First-principles data

## rhombohedral ordered Ge0.7Si0.3 [R3m, #160], -2% uniaxial strain along [11-20]
Tersoff (force field) results
volume per atom: 21.6 Å^3/atom

## monoclinic NaLiMn2Se4 [Pm, #6]
MACE-MPA-0 (machine-learned potential) results
volume per atom: 24.0 Å^3/atom

## ZrO2 [P42/nmc]
MACE-MPA-0 (machine-learned potential) results
volume per atom: 11.8 Å^3/atom
experiment: volume 11.16 Å³/atom (diffraction)

## GeSi3O8 [C2], at 4 GPa
rigid-ion Morse (force field) results
volume per atom: 12.2 Å^3/atom

## fluorite TiO2 [Fm-3m]
r2SCAN meta-GGA results
volume per atom: 9.2 Å^3/atom
experiment: TiO2 (P42/mnm): volume 10.39 Å³/atom (diffraction)

## monoclinic AgCu4Al5 [C2/m, #12], +2.4% uniaxial strain along [010]
r2SCAN meta-GGA results
volume per atom: 14.6 Å^3/atom

## Ca5As3H [P63/mcm], +1% biaxial strain in the (0001) plane
DFT (PBEsol) results
volume per atom: 22.5 Å^3/atom

## orthorhombic Ti3VO8 [Immm, #71], -0.5% uniaxial strain along [010]
CHGNet 0.3.0 (machine-learned potential) results
volume per atom: 10.6 Å^3/atom

## Mg2GeSiO6 [R3], -3.6% biaxial strain in the (0001) plane
DFT (PBEsol) results
volume per atom: 8.8 Å^3/atom

## orthorhombic Mg2ZnO3 [Pmmm, #47], at 3 GPa
rigid-ion Morse (force field) results
volume per atom: 9.2 Å^3/atom

## cubic PtNiSi [F-43m, #216]
PET-OMat-S (machine-learned potential) results
volume per atom: 14.7 Å^3/atom

## orthorhombic Sr2PtO2S2 [Imm2, #44]
DFT (PBE) results
volume per atom: 19.2 Å^3/atom

## rhombohedral Sr3TeO6 [R-3, #148]
DFT (PBEsol) results
volume per atom: 14.9 Å^3/atom
experiment: Sr3TeO6 (P-1): volume 14.36 Å³/atom (296 K, diffraction)

## monoclinic MgGeO3 [C2/m, #12]
DFT (PBE) results
volume per atom: 11.3 Å^3/atom
experiment: MgGeO3 (C2/c): volume 10.88 Å³/atom (293 K, diffraction)

## rhombohedral Li16Sb2N8O [R-3, #148]
PET-OMat-S (machine-learned potential) results
volume per atom: 9.9 Å^3/atom

## B2 TiZn [Pm-3m], +1.6% biaxial strain in the (001) plane
PET-MAD-S 1.6 (machine-learned potential) results
volume per atom: 15.4 Å^3/atom